Calculated properties

According to rev-vdW-DF2, Sc2Ge2Te5 (P-3m1) (+2.25% shear deformation between [1-100] and [0001]) has a calculated smallest direct gap of 0.755 eV.
At the HSE06@PBE level, Zr2PbBaO6 (P4/mmm) shows a calculated smallest direct gap of 5.081 eV.
At the GGA-PBEsol level, ordered Sn0.25Ge0.25Si0.5O2 (Cmm2) ((100) plane strained biaxially by +0.8%) shows a calculated smallest direct gap of 2.227 eV.
According to revPBE, Y2Si2O7 (P21/m) (-2% uniaxial strain along [100]) has a calculated smallest direct gap of 5.637 eV.
According to HSE06, Al2In4B2Sb3As5 (Pm) (remark: doubtful: the step to a band edge, which was taken from another method's bands, may not hold here) has a calculated smallest direct gap of 0.260 eV.
At the LDA level, Ge3Si11 (R3m) (+1% axial strain in the [0001] direction) shows a calculated smallest direct gap of 0.982 eV.
According to B3LYP, ScCuCs2Cl6 (P-3m1) ((11-20) plane strained biaxially by -1.5%) has a calculated smallest direct gap of 3.799 eV.
At the B3LYP level, TiBi2MgO6 (R-3) ((0001) plane strained biaxially by +3%) shows a calculated smallest direct gap of 4.223 eV.
According to GGA-PBEsol, BAlP2 (P-4m2) (+4.5% shear deformation between [110] and [001]) has a calculated smallest direct gap of 0.547 eV.
According to PBEsol+D3, Zn3BeS4 (P3m1) has a calculated smallest direct gap of 2.487 eV.
At the GGA-PBE level, ordered In0.5Al0.5P0.5As0.5 (Pmm2) (-1% axial strain in the [100] direction) shows a calculated smallest direct gap of 1.065 eV.
According to r²SCAN+rVV10, berthierite (FeSb2S4) (-2.4% axial strain in the [100] direction) (remark: doubtful) has a calculated smallest direct gap of 1.000 eV.
According to GGA-PBE, double perovskite Cs2AgAsCl6 (Fm-3m) has a calculated smallest direct gap of 2.321 eV.
According to GGA-PBE, GaIn2Sc3N6 (R3) has a calculated smallest direct gap of 1.576 eV.
According to GGA-PBEsol, Cs2SnBr3I3 (R3m) (+1% biaxial strain in the (11-20) plane) has a calculated smallest direct gap of 0.437 eV. Experimentally, unstrained Cs2SnBr3I3 (cubic, Fm-3m) has a band gap of 1.43 eV.
According to GLLB-SC, SnTi3Y4O14 (R-3m) (+1.5% shear deformation between [1-100] and [11-20]) has a calculated smallest direct gap of 5.341 eV.
At the GGA-PBE level, ordered Ga0.6Al0.4P0.8As0.2 (R3m) shows a calculated smallest direct gap of 1.333 eV.
At the AM05 level, BaFCl (F-43m) shows a calculated smallest direct gap of 6.292 eV.
According to HSE06@PBE, SnGeO4 (I-4m2) has a calculated smallest direct gap of 3.285 eV.
At the PBEsol+D3(BJ) level, MgB2H8 (P-3m1) shows a calculated smallest direct gap of 4.577 eV.
At the HSE06 level, disilicon dinitride oxide (Cmc2_1) (at 20 gigapascals) shows a calculated smallest direct gap of 7.816 eV.
According to PBE+D3, trigonal tellurium (remark: doubtful: the gap is so narrow that the bands may be crossed or inverted) has a calculated smallest direct gap of 0.120 eV. As measured, Te (P3121) has a band gap of 0.33 eV (0 K).
At the HSE06@PBE level, ordered MoS1.5Se0.5 (P3m1) shows a calculated smallest direct gap of 1.660 eV.
According to GW (G₀W₀@PBE), CsGeI3 (R3m) has a calculated smallest direct gap of 1.122 eV. Experiment gives it a band gap of 1.6 eV.
At the B3LYP level, HfTiSi2C4 (P3m1) (+1.5% biaxial strain in the (0001) plane) shows a calculated smallest direct gap of 2.427 eV.
According to LDA, an atomically thin sheet of SnZrS4 (+0.5% equibiaxial in-plane strain) (remark: doubtful: the gap is so narrow that the bands may be crossed or inverted) has a calculated smallest direct gap of 0.696 eV.
According to HSE06@PBE, SnZrHfS6 (P3m1) ((0001) plane strained biaxially by -2%) has a calculated smallest direct gap of 2.359 eV.
At the HSE06 level, ordered Sr0.5Ba0.5H2 (P4/mmm) shows a calculated smallest direct gap of 1.937 eV.
At the GGA-PBEsol level, In3Al2N5 (I-4m2) shows a calculated smallest direct gap of 0.491 eV. Experimentally, Al0.40In0.60N (alloy, P63mc) has an optical gap of 2.3 eV (film, 298 K, apparent gap, high residual carrier concentration, optical transmittance).
At the HSE06 level, SnZrBa2O6 (Fm-3m) shows a calculated smallest direct gap of 6.195 eV. Experimentally, BaZr0.5Sn0.5O3 (alloy, Pm-3m) has a band gap of 4.2 eV (UV-vis diffuse reflectance at room temperature).
At the GGA-PBE level, ordered Rb0.5Li0.5F (C2/c) (ε = +2% along [100], all other strain components zero) shows a calculated smallest direct gap of 6.426 eV.
According to LDA, rock-salt lead selenide has a calculated smallest direct gap of 0.167 eV. Measurements on PbSe (Fm-3m) find a smallest direct gap of 0.29 eV (rocksalt, 300 K).